Calculations on the (010) surface of AgCd2GaSe4 [Cm] (8.4 Å film) with PBEsol+D3(BJ) yield an ionization energy of 5.43 eV.
Calculations on a (100)-oriented surface of tetragonal TiGeO4 [I-4m2] (9.3 Å film) with r2SCAN+SOC yield an ionization energy of 7.25 eV.
With r2SCAN, we obtain for substitutional S on the Se site (6-fold site) in a sheet of Bi2Se2Te (1 in 14) (remark: doubtful) an ionization energy of 5.69 eV.
Calculations on a (11-20)-oriented surface of trigonal Cd3ZnS2Te2 [P3m1] (4.3 Å film) with PBEsol+D3(BJ) yield an ionization energy of 5.86 eV.
Calculations on a (110)-oriented surface of cubic SnPo [F-43m] (12.7 Å film) with mTASK yield an ionization energy of 4.54 eV.
Calculations on a freestanding sheet of SnZnSeTe with WC (remark: doubtful) yield an ionization energy of 5.98 eV.
With r2SCAN, we obtain for a freestanding sheet of Ga4Te2SeS an ionization energy of 5.73 eV.
Calculations on a (11-20)-oriented surface of trigonal lanthanum yttrium copper oxide LaYCu2O4 [P-3m1] (5.5 Å film) with vdW-DF3-opt2 yield an ionization energy of 3.75 eV.
Calculations on the (100) surface of Cu2SnS3 [Cmc21] (17.0 Å film) with HSE06 yield an ionization energy of 5.54 eV. As measured, Cu2SnS3 (Cc) has an ionisation energy of 5.18 eV (powder, photoemission yield spectroscopy).
Calculations on a (001)-oriented surface of tetragonal lanthanum tantalum oxide LaTaO4 [I4_1/a] (5.7 Å film) with vdW-DF2 yield an ionization energy of 6.98 eV.
Calculations on a (110)-oriented surface of cubic sodium rhenium fluoride NaReF6 [Fm-3m] (8.9 Å film) with r2SCAN+D3(BJ)-ATM yield an ionization energy of 6.18 eV.
Calculations on a freestanding sheet of trigonal calcium cadmium iodide Ca2CdI6 [P-31m] (1 layer) with rVV10 yield an ionization energy of 6.68 eV.
With r2SCAN, we obtain for the (100) surface of Ga2Al5N7 [C2/m] (9.1 Å film) (remark: doubtful: the cells may differ in a second way, such as a distortion that only some of them made, so their differences needn't come from the stated change) an ionization energy of 5.07 eV.
With r2SCAN, we obtain for a (010)-oriented surface of orthorhombic gallium oxide GaO [Immm] (7.9 Å film) an ionization energy of 5.59 eV.
Calculations on a (100)-oriented surface of orthorhombic tungsten vanadium oxide WVO4 [Pmn2_1] (7.0 Å film) with HSE06 yield an ionization energy of 4.66 eV.
Calculations on the (101) surface of AmOCl [P4/nmm] (13.6 Å film) with PBEsol+U yield an ionization energy of 5.19 eV.
With HISS, we obtain for the (010) surface of ThZrTiO6 [Cm] (5.8 Å film) an ionization energy of 7.64 eV.
Calculations on the (110) surface of SnGe3 [Imm2] (11.9 Å film, hydrogen-capped) with LDA yield an ionization energy of 4.21 eV.
Calculations on a freestanding sheet of LaH2Cl with PBEsol yield an ionization energy of 5.98 eV.
With LDA, we obtain for a freestanding sheet of hexagonal SnSSe [P6_3mc] (1 layer) (remark: doubtful) an ionization energy of 6.55 eV.
With AM05, we obtain for a (100)-oriented surface of tetragonal sodium lanthanum titanium oxide NaLaTiO4 [P4/nmm] (7.5 Å film) an ionization energy of 4.84 eV.
Calculations on a (010)-oriented surface of orthorhombic Al5As3Sb2 [Imm2] (10.4 Å film) with HISS yield an ionization energy of 5.78 eV.
With HSE06, we obtain for a (11-20)-oriented surface of hexagonal rubidium gold telluride RbAuTe [P6_3/mmc] (7.0 Å film) an ionization energy of 4.74 eV.
Calculations on a (110)-oriented surface of orthorhombic Sb2OS2 [Cmc2_1] (14.8 Å film) with HSE06 yield an ionization energy of 6.07 eV.